rSCAN run on BiGaTe3, sheet (remark: doubtful) finished: ionization energy = 4.32 eV
SCAN run on hexagonal NaAu5 in P6/mmm finished: theoretical band gap = 0.00 eV
PET-OMAD-S (machine-learned potential) run on orthorhombic AgPAsI in Pmm2 (remark: doubtful: it relaxed to a cell whose proportions differ from the given one's by over 8%) finished: shear modulus (Hill average) = 13.86 GPa, Young's modulus (Hill average) = 37.38 GPa, highest zone-centre vibration of the computed cell = 316.8 cm⁻¹, Poisson's ratio (Hill average) = 0.349, longitudinal speed of sound in a polycrystal = 3.125 km/s, transverse speed of sound in a polycrystal = 1.506 km/s
PET-MAD-S 1.6+D3(BJ) (machine-learned potential) run on trigonal W2MoS6 in P3m1, (0001) biaxial strain, ε = -1.5% (remark: without LO-TO splitting) finished: top optical phonon = 451 cm-1
DFT (PBE) run on cubic Na3SI in Pm-3m, initial space group: Pm-3m finished: lattice constant a = 5.332 Å, density = 2.497 g/cm³, mean distance to the nearest neighbour = 2.887 Å, shortest distance from Na to another atom = 2.666 Å
DFT (PBEsol) run on trigonal Sn2Ge5Si in P3m1, +3.38% shear deformation between [11-20] and [1-100] finished: energy relative to the unstrained cell = 3.307 meV/atom, shear stress = 1.206 GPa
r2SCAN+rVV10 run on MgCdCu2O4 in P4mm, at 7.5 GPa finished: change in volume = -12.79 %
DFT (PBEsol) run on orthorhombic InGaAsSb in Pmm2, (001) plane strained biaxially by +1.5%, remaining dimensions unchanged finished: mean distance to the nearest neighbour = 2.611 Å, shortest distance from As to its first shell of neighbours = 2.558 Å, longest distance from As to its first shell of neighbours = 2.666 Å
DFT (PBEsol) run on orthorhombic Al5P4As in Imm2, -2% strain applied along the [100] axis finished: hole mass (harmonic mean over directions) = 0.416 m_e, energy relative to the unstrained cell = 3.278 meV/atom, uniaxial stress, positive in tension = -2.487 GPa
HSE06@PBE run on rhombohedral Li2TaNbO6 in R-3, -1% strain applied along the [11-20] axis finished: theoretical smallest direct gap = 4.943 eV
MACE-MPA-0 (machine-learned potential) run on orthorhombic HfWNb2O8 in Pmmm (remark: doubtful: it relaxed to a cell whose proportions differ from the given one's by over 8%) finished: shear modulus (Hill average) = 59.75 GPa, Young's modulus (Hill average) = 162.3 GPa
r2SCAN meta-GGA run on tetragonal In3GaTe4 in I422, (001) biaxial strain, ε = +3% finished: lattice constant a = 8.723 Å, lattice constant c = 7.095 Å, density = 5.687 g/cm³, mean distance to the nearest neighbour = 3.011 Å, shortest distance from Te to its first shell of neighbours = 2.833 Å, longest distance from Te to its first shell of neighbours = 2.833 Å
r2SCAN meta-GGA run on rhombohedral Hf3Zr2N5 in R-3m finished: density of states within about 0.2 eV of the Fermi level = 0.319 states/eV per atom
HSE06@PBE run on cubic K3MoCl6 in Fm-3m finished: largest spin moment on one atom = 2.307 μB
DFT (PBEsol) run on monoclinic ZnP4 in P2_1/c finished: lowest optical phonon at the zone centre (negative if imaginary) = 24.75 cm⁻¹
SevenNet-0 (machine-learned potential) run on rhombohedral NbTaC in R3m finished: bulk modulus = 235 GPa
DFT-LDA run on Cs4TiSnCl12 in P4/mmm, at 2 GPa finished: mean electron mass = 2.10 m_e
DFT (PBE) run on Heusler Ni2MgSn finished: elastic constant C44 = 69.71 GPa, Poisson's ratio (Hill average) = 0.328, longitudinal speed of sound in a polycrystal = 4.771 km/s, transverse speed of sound in a polycrystal = 2.415 km/s, elastic Debye temperature = 325.2 K
DFT (PBE) run on rhombohedral Rh3Cu3Al2 in R-3m finished: theoretical band gap = 0.00 eV
r2SCAN meta-GGA run on monoclinic TaVO5 in P2_1/m, (010) biaxial strain, ε = +3% finished: longest distance from Ta to its first shell of neighbours = 2.338 Å, strain normal to the (010) plane = -2.148 %
DFT (PBE) run on D022 Pd3Ta in I4/mmm finished: volume = 15.5 Å³/atom; vs observed: volume 15.01 Å³/atom (diffraction)
EDIP (force field) run on 2H-SiC, (0001) biaxial strain, ε = +3% finished: energy relative to the unstrained cell = 28.37 meV/atom, mean in-plane stress, positive in tension = 14.07 GPa
GFN1-xTB (tight binding) run on alpha-Si3N4 in P31c, +1.6% biaxial strain in the (10-10) plane finished: theoretical smallest direct gap = 4.726 eV; vs observed: unstrained Si3N4 (P31c): optical gap 5.6 eV (powder, diffuse reflectance edge)
DFT-LDA run on trigonal CaBe2As2 in P-3m1 finished: energy of formation = -0.67 eV/atom
rev-vdW-DF2 run on rhombohedral C in R-3m, +1% strain applied along the [1-100] axis finished: energy relative to the unstrained cell = 2.702 meV/atom, uniaxial stress, positive in tension = 9.740 GPa
HSE06@PBE run on rock-salt NaH, +2.4% strain applied along the [001] axis finished: theoretical smallest direct gap = 5.748 eV
r2SCAN meta-GGA run on tetragonal Mn2Sb (remark: not the ground state) finished: volume = 18.5 Å³/atom; vs observed: volume 18.17 Å³/atom (diffraction)
optB88-vdW run on cubic BaBrI in F-43m, at 4 gigapascals finished: volume = 38.8 Å³/atom
CHGNet 0.3.0 (machine-learned potential) run on orthorhombic ZrO2 in Pca2_1, (001) biaxial strain, ε = -0.5% finished: volume = 11.7 Å³/atom; vs observed: unstrained ZrO2 (Pca21): volume 11.28 Å³/atom (diffraction)
vdW-DF run on orthorhombic TaNbAsP in Imm2 finished: theoretical band gap = 0.00 eV
DFT (PBE) run on monoclinic Y2HfTiO7 in Cm, (010) plane strained biaxially by -3%, remaining dimensions unchanged (remark: doubtful) finished: mean electron mass = 5.12 m_e
DFT (PBE) run on tetragonal Ag2PbGeSe4 in I-4, -1% strain applied along the [110] axis finished: volume = 29.6 Å³/atom